First-principles data

When rock-salt AgCl in Fm-3m is calculated with MS2, the calculated E_g^dir is 3.292 eV. In experiments on AgCl (Fm-3m), the smallest direct gap is 5.1 eV (roughly, at an unstated temperature, from the absorption edge).
When AlInGa6P2As6 in Cm, monoclinic (+2.25% shear, axes [100] and [010]) is calculated with HSE06@PBE, the calculated E_g^dir is 1.406 eV.
We ran DFT (PBE) on LaOH in Fddd (at 9 GPa) and found that its calculated E_g^dir is 2.163 eV.
When wurtzite gallium antimonide in P6_3mc, hexagonal ((0001) in-plane biaxial strain of +1%, no out-of-plane cell relaxation) is calculated with DFT (r2SCAN), the calculated E_g^dir is 0.339 eV. In experiments on GaSb (P63mc), the band gap is 0.84 eV (nanostructure, monochromated valence EELS onset).
When ordered In0.5Al0.5N in P3m1, trigonal (uniaxially strained by -4.5% along [0001]) is calculated with GW (G₀W₀@PBE), the calculated E_g^dir is 2.168 eV. As measured, In0.5Al0.5N (alloy, wurtzite, P63mc) has an optical gap of 2.56 eV (film, sputtered on sapphire, degenerate n-type 10^20-10^21 cm-3, Burstein-Moss shifted).
When hexagonal potassium antimonide is calculated with GW (G₀W₀@PBE), the calculated E_g^dir is 0.832 eV. In experiments on it, the band gap is 1.1 eV (α).
When Cs4BiTaCl12 in R-3m, rhombohedral ((0001) in-plane biaxial strain of -0.5%) is calculated with r²SCAN+D3(BJ)-ATM, the calculated E_g^dir is 1.046 eV.
When ordered CdS0.2Se0.8 in R3m, rhombohedral ((001) in-plane biaxial strain of +2%) is calculated with DFT (PBE), the calculated E_g^dir is 0.570 eV.
When tetragonal barium peroxide in I4/mmm, tetragonal is calculated with GW (G₀W₀@PBEsol), the calculated E_g^dir is 4.000 eV.
We ran SCAN on YScIn2N4 in R-3m and found that its calculated E_g^dir is 2.318 eV.
When ordered WSe1.5Te0.5 in P2_1/m, monoclinic is calculated with HSEsol, the calculated E_g^dir is 1.493 eV.
When ZrSe2 (zirconium diselenide) in P2_1/c, monoclinic is calculated with HSE03, the calculated E_g^dir is 1.240 eV. In the lab, ZrSe2 (P-3m1) shows a smallest direct gap of 1.61 eV.
We ran HSE06@PBE on Rb4PtPdC4 in P-3m1 (on the lattice of Cs4PtPdC4) and found that its calculated E_g^dir is 2.104 eV.
When ScAl3O6 in Pm, monoclinic is calculated with GW (G₀W₀@PBE), the calculated E_g^dir is 5.726 eV.
When In2GaP2As in P3m1, trigonal is calculated with HSE06+D3(BJ), the calculated E_g^dir is 0.809 eV.
When ordered Ge0.5Si0.5O2 in Cmmm, orthorhombic is calculated with DFT (r2SCAN), the calculated E_g^dir is 3.841 eV.
We ran GW (G₀W₀@PBE) on cubic perovskite yttrium orthoaluminate (under an applied pressure of 20 GPa) and found that its calculated E_g^dir is 5.460 eV.
We ran HSE03 on MgGeN2 (magnesium germanium nitride) in P3m1, trigonal ((0001) in-plane biaxial strain of -0.5%) and found that its calculated E_g^dir is 1.063 eV. In experiments on MgGeN2 (Pna21), the band gap is 4.28 eV (film, optical transmittance).
We ran DFT (PBE) on Ag3Cl2Br in Immm, orthorhombic and found that its calculated E_g^dir is 1.255 eV.
We ran TPSS on BaPbAsI in Pmm2, orthorhombic and found that its calculated E_g^dir is 0.949 eV.
We ran r²SCAN+rVV10 on HfSnSe4 in P-3m1, trigonal and found that its calculated E_g^dir is 1.335 eV.
When CsKMgSe2 in P-4m2, tetragonal (in the unit cell of CsKMgTe2) is calculated with DFT (r2SCAN), the calculated E_g^dir is 1.529 eV.
When ordered MoS0.5Se1.5 in P-6m2, hexagonal ((0001) in-plane biaxial strain of -1.5%, no out-of-plane cell relaxation) is calculated with HSE06@PBE, the calculated E_g^dir is 1.710 eV.
When Cd5ZnO6 in P-3m1 (at 10 GPa) is calculated with hybrid DFT (HSE06) (remark: doubtful: the step to a band edge, which was taken from another method's bands, may not hold here), the calculated E_g^dir is 1.230 eV.
We ran GFN1-xTB (tight binding) on titanium dioxide(B) ((001) in-plane biaxial strain of +2.4%) and found that its calculated E_g^dir is 2.096 eV. When unstrained TiO2 (anatase, I41/amd) is measured, the smallest direct gap is 3.5 eV.
We ran HSE06@PBE on SiO2 (silica) in P6_322, hexagonal (under an applied pressure of 2 GPa) and found that its calculated E_g^dir is 7.415 eV. As measured, SiO2 (P42/mnm) at ambient pressure has an optical gap of 8.75 eV (single crystal, 290 K, optical absorption threshold).
We ran HSE06@PBE on AlN (aluminum nitride) in Fm-3m, cubic and found that its calculated E_g^dir is 6.831 eV. Measurements on AlN (F-43m) find a smallest direct gap of 5.93 eV (film, spectroscopic ellipsometry).
We ran vdW-DF-cx on MgZn2O3 in Imm2, orthorhombic (under an applied pressure of 10 GPa) and found that its calculated E_g^dir is 1.730 eV. Measurements on MgZn2O3 (alloy, P63mc) find a band gap of 3.99 eV (film, optical transmission).
When a two-dimensional structure of SnGe3S2Se2 is calculated with DFT (PBEsol), the calculated E_g^dir is 1.314 eV.
We ran HSE06@PBE on GeZrO3 in Amm2 and found that its calculated E_g^dir is 4.205 eV.
We ran rev-vdW-DF2 on Ga2CS in R3m, rhombohedral (+2% axial strain along [0001] at fixed cross-section) and found that its calculated E_g^dir is 1.009 eV.
We ran GW (G₀W₀@PBE) on LiBS2 in P3m1 (-2% uniaxial strain along [0001]) and found that its calculated E_g^dir is 2.491 eV.